Simulation summary

Task: estimate the HSE06@PBE result for the (110) surface of orthorhombic tridymite (SiO2) (space group C2221) (8.7 Å film).
Answer: calculated E_g^dir 7.164 eV
When bulk SiO2 (P42/mnm) is measured, the optical gap is 8.75 eV (single crystal, 290 K, optical absorption threshold).

Task: estimate the r2SCAN+D4 result for ordered Cd0.5Zn0.5Se (space group #156).
Answer: calculated E_g^dir 1.407 eV
Experimentally, Cd0.5Zn0.5Se (alloy, F-43m) has a band gap of 2.1 eV (experimental value quoted from Adachi's 2009 compilation).

Task: estimate the HSE06@PBE result for InGaS3 (space group #8).
Answer: calculated E_g^dir 1.630 eV
Experimentally, InGaS3 (P61) has a band gap of 2.73 eV (imaging spectroscopic ellipsometry).

Task: estimate the HSE06 result for the (11-20) surface of In3Al2P2As3 (space group R3m) (6.2 Å film).
Answer: calculated E_g^dir 1.307 eV

Task: estimate the optB88-vdW result for a sheet of alpha-SnSe (space group Pnma) (4 layers).
Answer: calculated E_g^dir 1.064 eV
As measured, bulk SnSe (orthorhombic (GeS-type, Pnma)) has a smallest direct gap of 1.07 eV (single crystal, 20 K, photoreflectance).

Q: What does revPBE+D3(BJ) give for a (11-20) slab of rhombohedral lanthanum gallate (11.1 Å film)?
A: The calculated E_g^dir is 2.921 eV.
When bulk LaGaO3 (orthorhombic perovskite, Pnma) is measured, the band gap is 4.4 eV.

Task: estimate the HSE06@PBE result for a (11-20) slab of ordered Mg0.5Hg0.5Se (space group #156) (8.5 Å film).
Answer: calculated E_g^dir 2.325 eV

Task: estimate the LDA result for a (1 0 0) slab of Cs2PdI6 (space group #139) (17.7 Å film).
Answer: calculated E_g^dir 0.464 eV